Calculated properties

Experiment gives C5H5ClIN (P21/m) a volume of 14.63 Å³/atom (295 K, diffraction). We ran r2SCAN+D3(BJ)-ATM+SOC on C5H5ClIN (space group P21/m) and found that its average volume per atom is 14 Å³ per atom.
When Pd2CoTi3Ge3 (space group Amm2, no. 38) is calculated with DFT (r2SCAN), the average volume per atom is 15 Å³ per atom.
We ran DFT (r2SCAN) on GaBN2 (space group P3m1, no. 156) and found that its average volume per atom is 9 Å³ per atom.
In the lab, Pb2SiS4 (P21/c) shows a volume of 24.43 Å³/atom (diffraction). We ran hybrid DFT (HSE06) on Pb2SiS4 (space group P2_1/m, no. 11) and found that its average volume per atom is 25 Å³ per atom.
We ran rVV10 on MoSe2 (space group C2/m, no. 12) (at a pressure of 0.5 GPa) and found that its average volume per atom is 21 Å³ per atom.
We ran GFN1-xTB (tight binding) on SnPt3S8 (space group P-3m1) (remark: doubtful: it relaxed to a cell whose proportions differ from the given one's by over 8%) and found that its average volume per atom is 17 Å³ per atom.
When BiCu6SbSe8 (space group Amm2, no. 38) (+3.6% (001) biaxial strain) is calculated with DFT (r2SCAN), the average volume per atom is 24 Å³ per atom.
We ran DFT (PBEsol) on SnGe4S2Te3 (space group I4mm) and found that its average volume per atom is 25 Å³ per atom.
We ran DFT (PBEsol) on MoWCo3 (space group Cc) and found that its average volume per atom is 12 Å³ per atom.
When PtF2 (space group Pa-3, no. 205) is calculated with PET-OMat-S (machine-learned potential), the average volume per atom is 14 Å³ per atom.
When C12H24N2Se2 (space group P-1, no. 2) is calculated with r2SCAN+D3(BJ)-ATM+SOC, the average volume per atom is 9 Å³ per atom.
When ZnMn3La2Ge4 (space group P-4m2, no. 115) is calculated with SevenNet-l3i5 (machine-learned potential), the average volume per atom is 19 Å³ per atom.